Simulation summary

## calcite (calcium carbonate)
r2SCAN, of the electrons alone, at long wavelengths results
double refraction: 0.171
RI: 1.620
experiment: size of the birefringence 0.17 (calcite, at 589 nm), refractive index 1.63 (average, white pigment)

## pyrite-type MgSe2, temperature: 900, bands: hse06, carriers: holes, doping: 19
perturbation theory (r2SCAN) results
ε_inf specified in the AMSET settings: 6.4

## hexagonal InMgY (P-62m)
r2SCAN meta-GGA results
ΔEf: -0.52 eV atom⁻¹

## tetragonal scheelite bismuth vanadate (I41/a)
r2SCANh results
volume: 12.6 Å3/atom
experiment: BiVO4 (Pbcn): volume 13.46 Å³/atom (diffraction)